Calculated properties

At the GGA-PBEsol level, Sb4Bi3Br3 (C2/m, no. 12) shows a V/N of 32.5 Å3/atom.
At the GGA-PBEsol level, WP2 (C2/m, no. 12) (+3% uniaxial strain along [001]) shows a V/N of 14.7 Å3/atom. Measurements on unstrained WP2 (C2/m) find a volume of 14.60 Å³/atom (diffraction).
According to Stillinger-Weber (force field), Zn3SeTe2 (I-4m2, no. 119) has a V/N of 26.5 Å3/atom.
At the r²SCAN level, Ta3Nb5N8 (P3m1) (-3% biaxial strain in the (0001) plane) shows a V/N of 10.3 Å3/atom.
According to GGA-PBE, Sr2ZrTiO6 (I4/m) (-1.5% biaxial strain in the (110) plane) has a V/N of 12.9 Å3/atom.
At the MACE-MPA-0 (machine-learned potential) level, LiAg2 (Fd-3m) shows a V/N of 20.3 Å3/atom.
According to PET-OMat-S (machine-learned potential), CuPt-ordered Ga2AsSb (at 1.5 GPa) has a V/N of 26.2 Å3/atom.
According to r²SCAN, SiGe15 (P3m1) has a V/N of 22.6 Å3/atom.
According to r²SCAN, NaAgTe (P4/nmm) has a V/N of 25.6 Å3/atom.
At the GGA-PBEsol level, Na3As-type Na3P shows a V/N of 23.2 Å3/atom. Experiment gives it a volume of 23.32 Å³/atom (165 K, diffraction).
At the r²SCAN level, layered LiNbO2 (+1% biaxial strain in the (0001) plane) shows a V/N of 9.7 Å3/atom. When unstrained LiNbO2 (P63/mmc) is measured, the volume is 9.66 Å³/atom (diffraction).
At the SevenNet-0 (machine-learned potential) level, SrTiO3 (Amm2, no. 38) shows a V/N of 12.4 Å3/atom. Measurements on SrTiO3 (Pm-3m) find a volume of 11.91 Å³/atom (diffraction).
According to PET-MAD-S 1.6 (machine-learned potential), Hf6CN5 (P-3m1) has a V/N of 11.8 Å3/atom.
According to GGA-PBE, GaN (+2.4% biaxial strain in the (11-20) plane) has a V/N of 12.2 Å3/atom. When unstrained GaN (P63mc) is measured, the volume is 11.52 Å³/atom (diffraction).
According to AM05, Sc2AlGaN4 (Cm, no. 8) has a V/N of 10.2 Å3/atom.
At the PET-MAD-S 1.6 (machine-learned potential) level, Li2BiSbO6 (P4/m, no. 83) (at 9 GPa) shows a V/N of 11.3 Å3/atom.
At the GGA-PBEsol level, IrPt3Ni4Si8 (Pm, no. 6) (+1.6% uniaxial strain along [100]) shows a V/N of 13.4 Å3/atom.
According to PET-OMAD-S (machine-learned potential), AuCu2Br3 (P3m1) has a V/N of 23.5 Å3/atom.
According to GGA-PBEsol, SnSi3 (Fmm2, no. 42) (+1.5% biaxial strain in the (010) plane) has a V/N of 24.9 Å3/atom.
At the PET-OMAD-S (machine-learned potential) level, In5P2As2Sb (R3m, no. 160) shows a V/N of 28.2 Å3/atom.
According to r²SCAN, LiMg2Ag (Fm-3m, no. 225) (+1.5% uniaxial strain along [111]) has a V/N of 18.4 Å3/atom.
According to GGA-PBEsol, Au3In2Sb (C2/m, no. 12) has a V/N of 21.0 Å3/atom.
According to LDA, spinel Y2CdS4 (Fd-3m) has a V/N of 23.9 Å3/atom.
At the PBE+U level, Y2Ni2O5 (Pbam) shows a V/N of 11.5 Å3/atom.
At the Tersoff (force field) level, Ge9Si7 (Pm, no. 6) (+2.4% biaxial strain in the (100) plane) shows a V/N of 22.2 Å3/atom.
At the CHGNet 0.3.0 (machine-learned potential) level, La2SO6 (C2/c) (+0.8% biaxial strain in the (010) plane) shows a V/N of 14.0 Å3/atom.
At the PET-OMat-S (machine-learned potential) level, ZrTi2N3 (Fmmm, no. 69) shows a V/N of 10.6 Å3/atom.
At the GGA-PBEsol level, cubic perovskite YAlO3 (Pm-3m) (at 7.5 GPa) shows a V/N of 9.7 Å3/atom. Measurements on YAlO3 (P63/mmc) at ambient pressure find a volume of 12.34 Å³/atom (diffraction).
According to GGA-PBEsol, Mg3PAs (Cmme, no. 67) has a V/N of 22.8 Å3/atom.
According to GGA-PBEsol, GeSb2Se4 (R-3m, no. 166) (+0.75% biaxial strain in the (0001) plane) has a V/N of 23.5 Å3/atom.
At the GGA-PBE level, Be2Si (Fm-3m) shows a V/N of 12.3 Å3/atom.
At the GGA-PBE level, Er2Mn6P3 (I41/amd, no. 141) shows a V/N of 14.4 Å3/atom.